First-principles data

ZnO2 in #205, P dopant on an O site, site fraction 1/32
functional: r²SCAN
lattice constant a: 4.917 Å
mean distance from the doped site to its nearest neighbour: 1.634 Å
change in volume per atom: 2.766 %

CsNO2 in #152
functional: r²SCAN
lattice constant a: 5.934 Å
lattice constant c: 7.898 Å
lab value: a = 5.867, c = 7.83 Å (neutron powder diffraction)

Mn in #217, substitutional vanadium dopant (site 1 of 4), site fraction 1/29
functional: PBEsol
lattice constant a: 8.489 Å
mean distance from the doped site to its 16 nearest neighbours: 2.646 Å
change in volume per atom: 0.084 %

LaPdIn2, slab model of the (001) surface, ca. 11 Å thick
functional: PBEsol
lattice constant a: 4.641 Å
lattice constant b: 10.62 Å
mean distance to the nearest neighbour: 2.854 Å
height between the outermost atoms: 10.19 Å

C15 NbCo2
functional: r²SCAN
lattice constant a: 6.670 Å
lab value: a = 6.758 Å (C15 Cu2Mg type)

Nb3Zn in Pm-3n
functional: r²SCAN
lattice constant a: 5.149 Å

NiCr2TiO6 in #146, Bi dopant on a Ti site, site fraction 1/4
functional: r²SCAN
lattice constant a: 5.062 Å
lattice constant c: 13.61 Å
mean distance from the doped site to its 6 nearest neighbours: 2.243 Å
change in volume per atom: 2.562 %

ScPt2Ga7 in #69
functional: r²SCAN
lattice constant a: 5.929 Å
lattice constant b: 5.939 Å
lattice constant c: 19.61 Å